Calculated properties

When the molybdenum rhenium sulfide MoReS$_{4}$ (P$\bar{6}$m2, #187) is calculated with rev-vdW-DF2, the volume is 17.6 Å³/atom.
When Zr3GeO8 (I-42m) is calculated with PBEsol, the volume is 10.9 Å³/atom. When Zr3GeO8 (I-42m) is measured, the volume is 10.91 Å³/atom (diffraction).
We ran PBEsol on ZrSnSe4 (P-4m2) and found that its volume is 24.4 Å³/atom.
We ran PBEsol on tetragonal TlSe (I4/mcm, #140) and found that its volume is 27.5 Å³/atom. In the lab, TlSe (I4/mcm) shows a volume of 28.02 Å³/atom (diffraction).
We ran PET-OMat-S (machine-learned potential) on Pt$_{2}$Ni$_{2}$GeSi$_{3}$ (P4mm, #99) and found that its volume is 13.8 Å³/atom.
When the zirconium tungsten nitride Zr$_{4}$W$_{3}$N$_{7}$ (C2/m, #12) is calculated with PET-MAD-S 1.6 (machine-learned potential), the volume is 11.5 Å³/atom.
We ran PET-OMat-S (machine-learned potential) on the indium gallium aluminum arsenide InGa$_{4}$AlAs$_{6}$ (P3m1, #156) and found that its volume is 24.7 Å³/atom.
When Cu$_{4}$Zn$_{4}$AsP$_{3}$ (P$\bar{4}$3m, #215) is calculated with PBE, the volume is 15.8 Å³/atom.